First-principles data

Compound, Symmetry, Case, expt., Functional, Remark, Result
cubic GaLi, Fd-3m, "neutral vacant Li site, 32-site supercell", -, MS2, -, density of states within about 0.4 eV of the Fermi level 0.104 states/eV per atom
Ca2HfRuO6, I4/m, -, -, rSCAN, -, density of states within about 0.4 eV of the Fermi level 0.242 states/eV per atom; spin polarisation near the Fermi level -99.30 %; largest spin moment on one atom 1.451 μB
tetragonal Cu3Se2, P-421m, -, -, DFT (PBEsol), -, density of states within about 0.4 eV of the Fermi level 0.567 states/eV per atom
hexagonal MoCo6Si6, P6/mmm, -, -, DFT-LDA, -, density of states within about 0.4 eV of the Fermi level 0.672 states/eV per atom
Na2Au, I4/mcm, "Ag substituting for Na, 1 in 16", -, DFT (PBE), -, density of states within about 0.4 eV of the Fermi level 0.285 states/eV per atom
monoclinic VHfS4, C2/m, "neutral vacant S site (next to 2 Hf and 1 V), 36-site supercell", -, PBE+D3(BJ), -, density of states within about 0.4 eV of the Fermi level 0.438 states/eV per atom; spin polarisation near the Fermi level 73.43 %; net spin moment of the cell 7.974 μB; largest spin moment on one atom 1.267 μB
hexagonal Co6WTa, P-6m2, "Pt incorporated on the Co sublattice (site 1 of 2), with 16.7% platinum", -, DFT-LDA, -, density of states within about 0.4 eV of the Fermi level 0.869 states/eV per atom; net spin moment of the cell 0.001 μB; largest spin moment on one atom 0.001 μB
orthorhombic TiSe, Pnma, "Sn incorporated on the Ti sublattice, with 12.5% tin", -, r2SCAN meta-GGA, -, density of states within about 0.4 eV of the Fermi level 0.570 states/eV per atom
NiAs-type CrTe, -, "(11-20)-oriented surface, 8.1 Å thick", -, r2SCAN meta-GGA, -, density of states within about 0.4 eV of the Fermi level 0.362 states/eV per atom; spin polarisation near the Fermi level 84.19 %; largest spin moment on one atom 3.710 μB
trigonal Si2CGe, P3m1, -, -, revPBE, -, density of states within about 0.4 eV of the Fermi level 0.211 states/eV per atom
orthorhombic WTaSe4, Pmmn, -, -, r2SCAN meta-GGA, doubtful, density of states within about 0.4 eV of the Fermi level 0.415 states/eV per atom
monoclinic Si4C3Ge, Pm, -, -, DFT (PBEsol), -, density of states within about 0.4 eV of the Fermi level 0.125 states/eV per atom
Ni, Fm-3m, -, "ordered moment = 0.6 μB (for Ni, reduced to saturation at 0 K), plasma energy = 4.9 eV; Ni (Fm-3m): product of resistivity and mean free path = 18.3 10⁻¹⁶ Ω m² (film, 295 K, by Fuchs' model, Fuchs-Sondheimer fit of resistivity against thickness)", DFT (PBEsol), -, "density of states within about 0.4 eV of the Fermi level 1.535 states/eV per atom; spin polarisation near the Fermi level -64.80 %; largest spin moment on one atom 0.608 μB; Drude plasma energy (mean over directions) 7.193 eV; resistivity times mean free path, ρλ (mean over directions) 3.912 10⁻¹⁶ Ω m²"
trigonal Zn5Ni5Ca2, P-3m1, -, -, RPBE, -, density of states within about 0.4 eV of the Fermi level 0.676 states/eV per atom
rhombohedral ordered Sn0.5Si1.5GeC, R3m, "Ga incorporated on the Sn sublattice, 1 in every 4 substituted", -, DFT (PBEsol), -, density of states within about 0.4 eV of the Fermi level 0.137 states/eV per atom
HfTa2Nb3N6, Pm, "Zr substituting for Nb (site 1 of 3), 1 in 6", -, r2SCAN meta-GGA, -, density of states within about 0.4 eV of the Fermi level 0.286 states/eV per atom
hexagonal TaVC2, P-6, -, -, r2SCAN meta-GGA, -, density of states within about 0.4 eV of the Fermi level 0.408 states/eV per atom
HfZrC2, R-3m, "neutral O interstitial, 28-atom cell", -, DFT (PBE), -, density of states within about 0.4 eV of the Fermi level 0.164 states/eV per atom
Heusler AlRu2Nb, -, "neutral Nb on the Al site, 32-site supercell", -, DFT (PBEsol), doubtful, density of states within about 0.4 eV of the Fermi level 0.259 states/eV per atom
HfTi2N3, I4/mmm, "neutral Hf vacancy, 30-atom cell", -, r2SCAN meta-GGA, -, density of states within about 0.4 eV of the Fermi level 0.324 states/eV per atom
rhombohedral HfTiCN, R3m, "neutral O in an interstitial position, 28-site supercell", -, MS2, -, density of states within about 0.4 eV of the Fermi level 0.232 states/eV per atom
trigonal CuAl2, P-3m1, "Si incorporated on the Al sublattice, 1 in every 18 substituted", -, WC, -, density of states within about 0.4 eV of the Fermi level 0.272 states/eV per atom
pyrite-type PdSe2, -, -, -, DFT (PBE), -, density of states within about 0.4 eV of the Fermi level 0.567 states/eV per atom
monoclinic MoRe3Sb2S4, Pm, -, -, SCAN, -, density of states within about 0.4 eV of the Fermi level 0.386 states/eV per atom
trigonal NbMoS2Se2, P3m1, "neutral vacant S site (next to 3 Mo), 24-site supercell", -, GFN1-xTB (tight binding), -, density of states within about 0.4 eV of the Fermi level 0.615 states/eV per atom
tetragonal NiSi2, I4/mcm, "neutral vacant Si site, (001)-oriented, in-plane biaxial strain of +0.8%, supercell size 24 atoms", -, r2SCAN meta-GGA, -, density of states within about 0.4 eV of the Fermi level 0.277 states/eV per atom
W2Re2S4TeSe3, Pm, -, -, r²SCAN+rVV10, -, density of states within about 0.4 eV of the Fermi level 0.371 states/eV per atom
trigonal PtTiSe4, P-3m1, -, -, DFT (PBEsol), -, density of states within about 0.4 eV of the Fermi level 0.313 states/eV per atom
CaCu5-type Ni5La, -, -, -, DFT (PBE), -, density of states within about 0.4 eV of the Fermi level 1.100 states/eV per atom; spin polarisation near the Fermi level -21.27 %; largest spin moment on one atom 0.256 μB
orthorhombic Ir2MoZrSi2, Pmn21, -, -, DFT (PBEsol), -, density of states within about 0.4 eV of the Fermi level 0.563 states/eV per atom
rhombohedral TaHfC2, R-3m, "neutral Ta on the Hf site, 28-site supercell", -, DFT (PBEsol), -, density of states within about 0.4 eV of the Fermi level 0.272 states/eV per atom
TaTi3Si2Ge2, Pmmm, "neutral Ti vacancy (site 1 of 3), 32-atom cell", -, r2SCAN meta-GGA, -, density of states within about 0.4 eV of the Fermi level 0.558 states/eV per atom